According to PBEsol+D3, monoclinic C16F8I2 (P2_1/c) has an effective mass of electrons of 2.77 m_0.

According to r²SCAN, hexagonal Na2AgCuTe2 (P-6m2) has a harmonic mean of the directional hole effective masses of 0.175 m_0.

According to GGA-PBEsol, Al3P2As (C2/m) (C2/m order) has a V/N of 16.7 Å^3/atom.

According to CAM-B3LYP, monoclinic Lu2ScAlO6 (C2/m) has a V/N of 11.1 Å^3/atom.

According to PBE0+SOC, triclinic C4H4TlI3N2 (P-1) (-0.75% [010] uniaxial strain) has a computed bandgap energy of 3.37 eV.

According to r²SCAN, monoclinic HfTi2VN4 (Cm) has a net spin moment of 0.00 Bohr magnetons per atom.

At the GGA-PBEsol level, orthorhombic ZrRh5 (Cmmm) shows a V/N of 14.5 Å^3/atom.

At the LDA level, tetragonal PbTe (I4/mmm) shows a V/N of 33.5 Å^3/atom. When PbTe (Fm-3m) is measured, the volume is 33.73 Å³/atom (diffraction).

According to GGA-PBEsol, trigonal CaSmPd2As2 (P-3m1) has a ρ of 7.375 g/cm^3, an average nearest-neighbour interatomic distance of 2.676 Å, a unit-cell edge length a of 4.246 Å, a cell length c of 7.975 Å and an avg. NN distance at the Sm site (12 neighbors) of 3.156 Å.

According to r²SCAN, trigonal Cs2CuNiCl6 (P-3m1) (remark: doubtful) has a spin polarization around the Fermi energy of -100 %.

According to M06-SX, monoclinic AgAlSeSO8 (C2/m) (C2/m ordering, 100% unlike pairs) has a computed bandgap energy of 4.97 eV.

At the SOGGA11 level, D019 Ti3In (P6_3/mmc) (-1% (0001) biaxial strain) shows a V/N of 18.8 Å^3/atom.

According to MACE-MPA-0 (machine-learned potential), tetragonal Nd2CuO4 (I4/mmm) has a Hill shear modulus of 57.63 GPa, a Young's modulus (Voigt–Reuss–Hill average) of 151.5 GPa, a c11 of 240.2 GPa, a c12 of 123.3 GPa, a c13 of 72.48 GPa and a c33 of 216.1 GPa.

According to GGA-PBEsol, cubic YMo4Cu3O12 (Im-3) has a ν (Hill average) of 0.369, a longitudinal wave velocity of the polycrystalline aggregate of 6.863 km/s, an aggregate shear-wave velocity VS of 3.127 km/s and a ΘD (elastic) of 478.7 K.

At the GGA-PBEsol level, Zr2Si (I4/mcm) (-1.2% uniaxial strain along [110]) shows a V/N of 18.7 Å^3/atom. As measured, unstrained Zr2Si (I4/mcm) has a volume of 19.29 Å³/atom (diffraction).

At the revTPSS level, monoclinic Ge2PN3 (P2_1) shows a strong optical absorption onset E_onset at 10 μm⁻¹ of 1.895 eV, a R at 589 nm of 35.76 %, a 589 nm refractive index of 3.800, a 589 nm extinction coefficient of 0.788, a 193 nm refractive index of 2.265 and a 193 nm extinction coefficient of 1.899.

According to mBJ, orthorhombic In2AlSb3 (Imm2) has a harmonic mean of the directional hole effective masses of 0.137 m_0.

According to GGA-PBEsol, tetragonal V7Rh (I4/mmm) (-3% (001) biaxial strain) (remark: doubtful: the average over energy may be far from the value at the Fermi level itself, and can even change the other way) has a N(E) within ~0.2 eV of EF of 0.813 states/eV per atom.

According to GGA-PBEsol, trigonal Cd3Mg3S2Se4 (P3m1) (-2% [11-20] uniaxial strain) has a computed direct band gap of 1.130 eV.

According to GGA-PBEsol, orthorhombic Fe3Pd2Ni (Imma) (-0.8% (001) biaxial strain) has a computed bandgap energy of 0.00 eV.

According to HSE06+D3(BJ), triclinic C5H5NO3 (P-1) has a computed direct band gap of 4.722 eV.

According to WC, orthorhombic AgSbTe2 (Amm2) has a N(E) within ~0.2 eV of EF of 0.414 states/eV per atom, a Fermi-surface average of vF of 6.545 10⁵ m/s, a Hill shear modulus of 19.34 GPa, a Young's modulus (Voigt–Reuss–Hill average) of 52.84 GPa, a ν (Hill average) of 0.366 and a longitudinal wave velocity of the polycrystalline aggregate of 3.499 km/s. Experimentally, AgSbTe2 (alloy, Fm-3m) has a longitudinal speed of sound of 2.758 km/s (97% dense, ultrasonic pulse-echo).

According to PET-OMat-S (machine-learned potential), tetragonal CdZnTiSe4 (I-4) has a lowest q = 0 optical phonon frequency ν_opt (minus sign if imaginary) of 49.91 cm⁻¹.

At the r²SCAN level, trigonal RbHf2Cl6 (P-31m) shows a ρ of 4.171 g/cm^3, an average nearest-neighbour interatomic distance of 2.625 Å, a unit-cell edge length a of 6.019 Å, a cell length c of 8.315 Å and an avg. NN distance at the Rb site (6 neighbors) of 3.279 Å.